First-principles data

When InGa6P7 (R3m) (at 4 GPa) is calculated with DFT-r2SCAN, the low-frequency dielectric constant is 11.2.
When NbTe2 (P63/mmc) is calculated with r2SCAN+D3(BJ), the calculated E_g is 0.00 eV. Experiment gives NbTe2 (phase not stated) a band gap of 0 eV (metallic, no gap).
We ran DFT-HSE06 on tetragonal rutile VO2 (biaxially strained by +1.5% in the (110) plane) and found that its volume per atom is 10.0 Å³ per atom. As measured, unstrained VO2 (P42/mnm) has a volume of 9.77 Å³/atom (diffraction).
We ran vdW-DF-cx on B4Al3NP6 (R3m) and found that its DOS within ~0.4 eV of E_F is 0.072 states/eV per atom.
When Pb2CdSSe2 (Imm2) is calculated with DFT-PBEsol (remark: doubtful: the gap is so narrow that the bands may be inverted), the CBM effective mass is 0.17 m_0.
When rhombohedral LaFeO3 (R-3c) (+2.4% biaxial strain in (0001), no Poisson relaxation) is calculated with r2SCAN+rVV10, the largest atomic spin magnetic moment is 4.084 μB, the strain energy E_s is 16.83 meV per atom and the mean biaxial stress (tension positive) is 9.355 GPa. Experimentally, unstrained LaFeO3 (Pnma) has an ordered moment of 3.77 μB (powder, for Fe, time-of-flight neutron diffraction).
When Ba2AlInO5 (Fmm2) is calculated with DFT-PBEsol, the average electronic part of the relative permittivity is 4.353 and the directionally averaged long-wavelength refractive index is 2.086.
When Bi4SSe3Te2 (R3m) is calculated with MACE-MPA-0+D3(BJ) (machine-learned potential), the G_VRH is 16.16 GPa, the E_Hill is 42.21 GPa, the single-crystal elastic constant C11 is 70.34 GPa, the single-crystal elastic constant C12 is 26.95 GPa, the single-crystal elastic constant C13 is 26.61 GPa and the single-crystal elastic constant C33 is 39.23 GPa.
We ran LAK on Cu3Au-type Mn3Pt ([110] axis strained uniaxially by +1.2%) and found that its net magnetization is 3.05 μ_B/atom.
We ran DFT-HSE06 on Pd2Cu2InSn (I4mm) (biaxially strained by -0.8% in the (110) plane) and found that its volume per atom is 16.6 Å³ per atom.
When TiNbVW (F-43m) (biaxially strained by +0.75% in the (001) plane) is calculated with DFT-PBEsol (remark: without LO-TO splitting), the highest Γ-point phonon frequency is 239 cm^-1.
We ran SevenNet-0 (machine-learned potential) on α-Ga2O3 (R-3c) (biaxially strained by -2.4% in the (10-10) plane) and found that its strain energy E_s is 11.82 meV per atom and its mean biaxial stress (tension positive) is -7.985 GPa.
We ran DFT-HSE06 on SrGa2Te4 (Cccm) and found that its volume per atom is 33.6 Å³ per atom. Experiment gives it a volume of 32.54 Å³/atom (diffraction).
When BaHBr2 (P2/m) is calculated with DFT-r2SCAN, the low-frequency dielectric constant is 8.1.
When Ac2NTeI (C2/m) is calculated with r2SCAN+D3(BJ), the hole effective mass (harmonic mean over directions) is 0.905 m_0.
When InGaY2N4 (R3m) is calculated with DFT-PBEsol (remark: doubtful), the low-frequency dielectric constant is 13.9.